Computed values

Task: estimate the BLYP result for bismuth selenochloride in Pnma.
Answer: computed Eg (direct) 1.619 eV

Q: What does HSE06 hybrid DFT give for AsIn₂P in P4̄m2?
A: The computed Eg (direct) is 0.424 eV.

In the lab, BaSrTi2O6 (alloy, Pm-3m) shows a smallest direct gap of 3.96 eV (film, optical transmittance).
Task: estimate the DFT (PBE) result for BST50 in I4mm (ε_[100] = +2%, uniaxial).
Answer: computed Eg (direct) 1.798 eV

Task: estimate the HSE06 hybrid DFT result for Sr4ZrTi3O12 in Pmmm.
Answer: computed Eg (direct) 3.636 eV